{"formula": "CoPt", "sg": "P-3m1", "xc": "DFT (PBEsol)", "atomic volume [Å³ per atom]": 13.1, "measured": "CoPt (P4/mmm): volume 13.34 Å³/atom (diffraction)"}
{"formula": "CeIrSn3", "sg": "I4mm", "case": "on the lattice of CeIrGe3", "xc": "HISS", "average DOS within approximately ±0.2 eV of the Fermi level [states/eV per atom]": 0.213, "spin polarization around the Fermi energy [%]": -1.80, "highest spin moment of any atom [Bohr magnetons]": 0.995}
{"formula": "Fe₄MnV", "sg": "F4̄3m, cubic", "xc": "WC", "remark": "doubtful", "average DOS within approximately ±0.2 eV of the Fermi level [states/eV per atom]": 0.906, "spin polarization around the Fermi energy [%]": -18.75, "highest spin moment of any atom [Bohr magnetons]": 3.534}
{"formula": "FeMn₂Sr₃O₉", "sg": "P3m1, trigonal", "xc": "TM", "remark": "doubtful", "computed energy gap [eV]": 0.00}